Computed values

HSE run on PTO (PbTiO3) in P4mm, tetragonal, +1.2% (100) biaxial strain finished: calculated energy gap = 2.76 eV
GGA-PBEsol run on ordered CuS0.5Se0.5 in P3m1, trigonal, ε_biax = -3% in the (100) plane, all other strains zero finished: calculated energy gap = 0.00 eV
r2SCAN+rVV10 run on Na6ZnGe2 in C2/m, monoclinic finished: calculated energy gap = 0.00 eV
GGA-PBE run on Al3PAs2 in I-4m2, tetragonal, -0.75% [100] uniaxial strain finished: calculated energy gap = 1.44 eV
HSE06@PBE run on LaYGa2O6 in R32, rhombohedral finished: calculated energy gap = 5.07 eV
GW (G₀W₀@PBEsol) run on ZB gallium arsenide, under 4 GPa finished: calculated energy gap = 1.32 eV [experiment: GaAs (F-43m) at ambient pressure: band gap 1.42 eV (300 K)]
r²SCAN run on zinc blende indium antimonide in F-43m, cubic (remark: doubtful: so small a gap may close between the k-points) finished: calculated energy gap = 0.09 eV [experiment: band gap 0.18 eV (cubic, 300 K)]
HSE03 run on layered perovskite strontium orthotitanate finished: calculated energy gap = 3.17 eV [experiment: band gap 3.52 eV (powder, 295 K, diffuse reflectance)]
PBE+D3(BJ) run on ordered In0.75Ga0.25Se in Pm, monoclinic finished: calculated energy gap = 0.29 eV
GGA-PBE run on AlGa3O6 in R3, -2% biaxial strain in the (0001) plane finished: calculated energy gap = 3.32 eV [experiment: Al0.5Ga1.5O3 (alloy, monoclinic beta, C2/m): band gap 5.15 eV (film, XPS energy loss onset)]
PW91 run on cubic PZO in Pm-3m, cubic finished: calculated energy gap = 2.34 eV
HSE run on Au2ZnGeS4 in I-42m, tetragonal, in the unit cell of Au2ZnSnS4 finished: calculated energy gap = 0.47 eV
revPBE run on CoNiGeSi in P21/m, -2% biaxial strain in the (010) plane finished: calculated energy gap = 0.00 eV
HSEsol run on ScTeCl, two-dimensional crystal, uniaxial ε = +1% along the shortest lattice translation finished: calculated energy gap = 2.93 eV
GGA-PBEsol run on PtSi5C5Sn in P3m1, trigonal, +2.4% [1-100] uniaxial strain finished: calculated energy gap = 0.00 eV
HSE06@PBE run on ordered GaSe0.5S0.5 in P-6m2, hexagonal, P-6m2 ordered phase, 33% dissimilar pairs finished: calculated energy gap = 1.76 eV